Calculated properties

[DFT (PBEsol)] ThPt2Si2 in I4/mmm, -1.2% biaxial strain in the (100) plane: volume = 17.4 A^3/atom
[DFT (PBEsol)] ordered LiTa0.5Nb0.5O3 in R3, uniaxial strain ε = +2.4% along [0001]: volume = 10.6 A^3/atom
[PET-OMat-S (machine-learned potential)] Ti2Fe4SnC in P4/mmm: volume = 11.9 A^3/atom
[LAK] LuGa3 in Pm-3m: volume = 18.8 A^3/atom [experimental value: volume = 18.11 Å³/atom (diffraction)]
[DFT (r2SCAN)] PtAl2 in I4/mmm, -1% biaxial strain parallel to (001): volume = 14.8 A^3/atom [experimental value: unstrained PtAl2 (Fm-3m): volume = 17.20 Å³/atom (diffraction)]
[PET-OMat-S (machine-learned potential)] ordered Si0.5Ge0.375Sn0.125 in Pm: volume = 23.3 A^3/atom
[MACE-MPA-0 (machine-learned potential)] YSc2In2N5 in Cm, -3% biaxial strain in the (001) plane: volume = 12.3 A^3/atom
[PET-MAD-S 1.6 (machine-learned potential)] ZrNb2N3 in P-3m1, under 6 GPa: volume = 11.0 A^3/atom
[AM05] LaIr3Ge2 in P6/mmm, -1.5% uniaxial strain along [1-100]: volume = 17.3 A^3/atom
[CHGNet 0.3.0 (machine-learned potential)] Mn3Sn in P63/mmc: volume = 14.9 A^3/atom [experimental value: volume = 15.77 Å³/atom (diffraction)]
[DFT (PBEsol)] Cu2SnS3 in Cc, -1.6% biaxial strain in the (100) plane: volume = 19.2 A^3/atom [experimental value: unstrained Cu2SnS3 (Cc): volume = 20.11 Å³/atom (diffraction)]
[WC] simple cubic Sb, under 6 GPa: volume = 26.6 A^3/atom [experimental value: Sb (Pm-3m) at ambient pressure: volume = 31.55 Å³/atom (diffraction)]
[DFT (PBEsol)] orthorhombic tridymite (SiO2) in C2221: volume = 15.4 A^3/atom [experimental value: volume = 15.08 Å³/atom (diffraction)]
[PET-MAD-S 1.6+D3(BJ) (machine-learned potential)] CaF2 in Fm-3m, -1% biaxial strain parallel to (001): volume = 13.2 A^3/atom [experimental value: unstrained CaF2 (Fm-3m): volume = 13.59 Å³/atom (diffraction)]
[optB88-vdW] PbSn4Te5 in I4/mmm: volume = 34.8 A^3/atom
[DFT (PBEsol)] TaNbMoP3 in P3m1: volume = 15.0 A^3/atom
[PET-OMAD-S (machine-learned potential)] ordered Cd0.5Hg0.5Te in P-6m2, under 2 GPa: volume = 31.4 A^3/atom
[optB88-vdW] AlB7As8 in Pmm2: volume = 19.8 A^3/atom
[PET-OMAD-S (machine-learned potential)] CuAsSe2 in R3m: volume = 23.3 A^3/atom
[DFT (PBEsol)] PbB2GeO6 in R-3: volume = 11.0 A^3/atom
[rigid-ion Morse (force field)] cubic ZrO2, under 6 GPa: volume = 10.8 A^3/atom [experimental value: ZrO2 (Fm-3m) at ambient pressure: volume = 10.99 Å³/atom (diffraction)]
[SevenNet-l3i5+D3(BJ) (machine-learned potential)] 2H-SnS2, uniaxial strain ε = -3% along [11-20]: volume = 22.3 A^3/atom
[DFT (r2SCAN)] Cu2Al3 in P-3m1, -1.6% biaxial strain parallel to (0001): volume = 14.2 A^3/atom
[DFT (PBE)] ordered Zr0.5Ti0.5N in R-3m, -3.6% biaxial strain parallel to (0001): volume = 10.4 A^3/atom
[DFT (r2SCAN)] Ga3P2As in P3m1: volume = 21.1 A^3/atom
[MACE-MPA-0+D3(BJ) (machine-learned potential)] TiSn2S5Se in P3m1, +2.25% uniaxial strain along [0001]: volume = 22.2 A^3/atom
[AM05] BiRuTi2O6 in R3: volume = 11.4 A^3/atom
[DFT (PBEsol)] PdIn in Pm-3m: volume = 17.1 A^3/atom
[ADP (force field)] hcp Cu: volume = 11.8 A^3/atom [experimental value: Cu (Fm-3m): volume = 11.58 Å³/atom (diffraction)]
[DFT (PBEsol)] YLuAl2O6 in P-3m1, under 5 GPa: volume = 11.1 A^3/atom
[DFT (PBE)] Fe2Co3Ni3 in Pmmm: volume = 11.1 A^3/atom
[MACE-MPA-0 (machine-learned potential)] Bi2RuFeO6 in R3: volume = 13.0 A^3/atom